DFT results

Formula	Symmetry	System	Functional	Result	measured
Ga5InAs6	P3m1, No. 156	-	GFN1-xTB (tight binding)	volume 24 Å³/atom	-
Pb2ZrNbO6	P4/mmm, No. 123	-	DFT-PBE	volume 14 Å³/atom	-
YLuF6	P2/m, No. 10	-	SevenNet-l3i5 (machine-learned potential)	volume 14 Å³/atom	-
CdBeZn2Se2Te2	Cmm2, No. 35	-	GLLB-SC	calculated smallest direct gap 2.102 eV	-
HfZr2N3	C2/m, No. 12	atomic ordering with C2/m symmetry	DFT-PBEsol	density 9.572 g/cm³; mean distance to the nearest neighbour 2.245 Å; lattice constant a 5.549 Å; lattice constant b 9.616 Å; lattice constant c 5.556 Å; β of the conventional cell 109.4 °	-
ZnO (zinc oxide)	-	-	DFT (LDA)	shear modulus (Hill average) 40.10 GPa; Young's modulus (Hill average) 111.4 GPa; elastic constant C11 225.6 GPa; elastic constant C12 149.5 GPa; elastic constant C13 132.7 GPa	shear modulus 44.2 GPa, Young's modulus 116 GPa (ceramic, 298 K, 1.8% porosity), C11 209 GPa (bulk), C12 121.1 GPa (single crystal, 300 K), C13 105.1 GPa (single crystal)
Mg2SiO4 (magnesium orthosilicate)	P-3m1, No. 164	-1% uniaxial strain parallel to [0001]	DFT (LDA)	electron effective mass 0.42 m_e	-
Mg5Zn2O7	C2/m, No. 12	-	TPSS	electron effective mass 0.29 m_e	-